We ran evGW0@r²SCAN on Hg3PbTeSe3 (#8) and found that its calculated band gap is 1.5 eV.

We ran r²SCAN+rVV10 on GeSb4STe6 (#164) (remark: doubtful: the gap is so narrow that the bands may be inverted) and found that its mean electron effective mass is 0.12 m_e.

We ran PET-OMat-S (machine-learned potential) on Hg5Se4Te (#160) and found that its lowest optical phonon at the zone centre (negative if imaginary) is 16.69 cm⁻¹.

When RbLiHgF6 (rubidium lithium mercury fluoride) (#149) is calculated with HSE03, the calculated band gap is 0.0 eV.

We ran r2SCAN meta-GGA on ScYN2 (Pmmm) (remark: without LO-TO splitting) and found that its highest zone-center phonon frequency is 623 cm-1.

We ran DFT (PBEsol) on RbZn5 (P6/mmm) and found that its bulk modulus is 41 GPa.

We ran N12 on intermetallic FePdPt2 (#123) (-0.75% uniaxial deformation along [110]) and found that its volume is 14 Å³/atom.

When CaIn2O4 (Cmcm) (+1.5% biaxial strain in the (100) plane) is calculated with HSE06 hybrid DFT, the calculated smallest direct gap is 3.232 eV, the energy relative to the unstrained cell is 5.764 meV/atom and the mean in-plane stress, positive in tension is 4.793 GPa. When unstrained CaIn2O4 (Pnma) is measured, the band gap is 3.2 eV (powder, approximate, RuO2-loaded photocatalyst).

We ran HSE06 hybrid DFT on Zn5MgS5Se (#156) and found that its calculated smallest direct gap is 2.828 eV.

When Fr2MoOI5 (I4mm) (-4.5% uniaxial strain along [110]) is calculated with r²SCANh (remark: not the ground state), the volume is 44 Å³/atom.

We ran PET-MAD-S 1.6 (machine-learned potential) on ZnRb2GeSe4 (#121) (-3% equibiaxial strain in (100), other strain components zero) and found that its energy relative to the unstrained cell is 12.42 meV/atom and its mean in-plane stress, positive in tension is -2.488 GPa.

We ran PET-MAD-S 1.6+D3(BJ) (machine-learned potential) on Cd3PClI2 (#6) and found that its formation energy is -0.7 eV/atom.

When BaCaN4 (barium calcium nitride) (#5) is calculated with DFT (PBEsol) (remark: without LO-TO splitting), the highest zone-center phonon frequency is 1600 cm-1.

When Mg2LaAs2 (magnesium lanthanum arsenide) (#164) is calculated with DFT (PBEsol), the lattice constant a is 4.359 Å, the lattice constant c is 7.166 Å, the density is 4.751 g/cm³ and the mean distance to the nearest neighbour is 2.731 Å.

When Ti2VC3 (P-3m1) is calculated with PET-OMAD-S (machine-learned potential), the volume is 9 Å³/atom.

When Ga5AlN6 (gallium aluminum nitride) (#65) (+2% (001) biaxial strain) is calculated with DFT (PBEsol), the calculated smallest direct gap is 0.905 eV.

We ran r2SCAN meta-GGA on intermetallic La2Rh3Pt (#166) and found that its volume is 19 Å³/atom.

We ran DFT (PBEsol) on PtNi3O6 (R3) (+2% biaxial strain in the (0001) plane) and found that its volume is 10 Å³/atom.

We ran SevenNet-l3i5 (machine-learned potential) on Ca4Al3GaO10 (calcium aluminum gallium oxide) (#12) and found that its transverse speed of sound in a polycrystal is 4.139 km/s and its elastic Debye temperature is 599.1 K.

We ran r²SCAN+D3(BJ)-ATM on beta-TaNO (-2% (001) biaxial strain) and found that its mean electronic relative permittivity is 7.960 and its long-wavelength refractive index (mean over directions) is 2.821.

We ran r2SCAN meta-GGA on Mg5ZnO6 (P4/mmm) (at 1.5 GPa) and found that its mean lattice thermal conductivity at 300 K is 24.46 W/(m K), its lattice thermal conductivity across the c axis at 300 K is 28.16 W/(m K), its lattice thermal conductivity along the c axis at 300 K is 17.06 W/(m K) and its mean lattice thermal conductivity at 300 K with a single isotope of each element is 25.80 W/(m K).

We ran SCAN+rVV10 on LaAgCdSb2 (lanthanum silver cadmium antimonide) (#156) (sheared by +4.5% between the [11-20] and [1-100] axes) and found that its calculated band gap is 0.3 eV.

We ran GFN1-xTB (tight binding) on Bi2Te2Se (#8) and found that its highest zone-centre vibration of the computed cell is 188.9 cm⁻¹ and its energy of mixing from Bi2Te3 and Bi2Se3 in the R-3m structure is 6.070 meV/atom.

We ran SCAN on Cd2SeTe (#115) and found that its calculated band gap is 0.8 eV.

When Li2NaInCl6 (lithium sodium indium chloride) (#146) (-2.4% equibiaxial strain in (10-10), other strain components zero) is calculated with r²SCAN+D3(BJ), the calculated smallest direct gap is 4.467 eV.

We ran r2SCAN meta-GGA on Ti4Cu2SbP5 (#42) (remark: doubtful) and found that its energy of mixing from CuTi2Sb3 and CuTi2P3 in the P-4m2 structure is 74.04 meV/atom.

When GeSc2Se4 (R3m) is calculated with TM (remark: doubtful: it includes the strain energy of another functional's geometry), the formation energy is -1.3 eV/atom.

We ran r2SCAN meta-GGA on intermetallic Mn2FePt9 (#164) and found that its net magnetic moment is 1.2 μB/atom.

When Ag2CdSnSTe3 (Cm) (-1% uniaxial strain along [010]) is calculated with r2SCAN meta-GGA, the calculated band gap is 0.2 eV.

We ran LAK on AlB2-type zirconium boride (-0.8% uniaxial deformation along [1-100]) and found that its volume is 10 Å³/atom. In the lab, unstrained ZrB2 (P6/mmm) shows a volume of 10.18 Å³/atom (diffraction).

We ran MACE-MPA-0 (machine-learned potential) on intermetallic CuGaAl (#129) and found that its volume is 16 Å³/atom.

When yttrium sulfofluoride (YSF) (#62) is calculated with r2SCAN meta-GGA, the lattice constant a is 11.45 Å, the lattice constant b is 4.021 Å, the lattice constant c is 5.347 Å, the density is 3.777 g/cm³, the mean distance to the nearest neighbour is 2.419 Å and the shortest distance from S to its first shell of neighbours is 2.700 Å. Experimentally, YSF (hexagonal β, P63/mmc) has a density of 3.97 g/cm³ (X-ray density).